crystal	space group	case	theory	remark	result	lab value
orthorhombic Mn2B	-	(013) surface plane	r2SCAN meta-GGA	-	E_vac − E_F 4.58 eV	-
Nb5N6	P63/mcm	(11-23) surface	r2SCAN meta-GGA	-	E_vac − E_F 3.77 eV	-
monoclinic Fe6Ga	C2/m	(42-1) surface plane	r2SCAN meta-GGA	-	surface energy γ 2.26 J m⁻²	-
orthorhombic TaMnAl	Cmcm	-	r2SCAN meta-GGA	-	bulk modulus 147 GPa	-
rutile GeO2	-	-	HSE06 hybrid DFT	-	calculated minimum vertical gap between the valence and conduction bands 3.82 eV; ρ_calc 6.25 g cm⁻³; E_compound − E_competing phases -457 meV atom⁻¹	band gap = 4.6 eV (rutile, single crystal, spectroscopic ellipsometry), density = 6.279 g/cm³ (rutile structure, 298 K)
rhombohedral InGeSe3	R-3	-	the Wannier-Mott model (on r2SCAN's masses and permittivity)	by the Wannier-Mott model	calculated excitonic binding energy entering the optical bandgap 0.03 eV	-
tetragonal Co9Ge4B2	I-42m	-	r2SCAN meta-GGA	-	magnetic moment per atom 0.46 μB per atom	-
Pb3SnTe4	Pm-3m	-	r2SCAN+rVV10	-	enthalpy of formation -0.43 eV/atom	-